Computed values

According to r2SCAN, monoclinic In4BP5 in No. 8 has a computed lowest direct bandgap of 0.851 eV.
According to PBE, alpha-Si3N4 (biaxial ε_∥ = -1%, (0001) plane) has a computed lowest direct bandgap of 4.901 eV. Measurements on unstrained Si3N4 (P31c) find an optical gap of 5.6 eV (powder, diffuse reflectance edge).